DFT results

[vdW-DF2] MgZn4S3Se2 in R3m: heat of formation = -1.03 eV/atom
[r²SCAN] CaNi4AsP2 in P4/mmm, #123: mean atomic volume = 13.8 Å³ per atom
[rSCAN] L12 TaRh3: mean atomic volume = 14.5 Å³ per atom [experiment: volume 14.38 Å³/atom (diffraction)]
[PBEsol] MgGe2 in R-3m: DOS within ~0.4 eV of E_F = 0.266 states/eV per atom
[r²SCAN] SrRuSn3 in I4mm, #107: density = 6.988 g/cc, average nearest-neighbor distance = 2.760 Å, lattice parameter a = 4.835 Å, c-axis lattice parameter = 11.07 Å, mean distance between the Sn site and its first-shell neighbors = 2.840 Å
[r²SCAN] NbRu3 in Pm-3m, #221, with the lattice vectors of NbNi3: DOS within ~0.2 eV of E_F = 0.822 states/eV per atom, average v_F = 6.390 10⁵ m/s
[r²SCAN+D4] BaLuO6Br in P312 (remark: doubtful): harmonic mean of the directional hole effective masses = 4.436 m_e
[rev-vdW-DF2] Sr2SbSnP in P2_1/m, #11: m_e* = 0.18 m_e